{"compound": "LuInSi2O7", "space_group": "C2", "method": "PBE", "calculated smallest direct gap [eV]": 3.385}
{"compound": "Bi", "space_group": "P4/nmm", "system": "at 1.5 GPa", "expt.": "Bi (R-3m) at ambient pressure: volume 35.07 Å³/atom (78 K, diffraction)", "method": "r2SCAN", "remark": "doubtful", "volume [Å³ per atom]": 33.6}
{"compound": "cubic GeSe", "system": "at 2 GPa", "expt.": "GeSe (Pnma) at ambient pressure: volume 22.57 Å³/atom (diffraction)", "method": "PBE+SOC", "volume [Å³ per atom]": 22.0}
{"compound": "Co₂AsSb", "space_group": "Cm", "method": "revPBE", "remark": "doubtful: it includes the strain energy of another functional's geometry", "formation energy [eV per atom]": -0.02}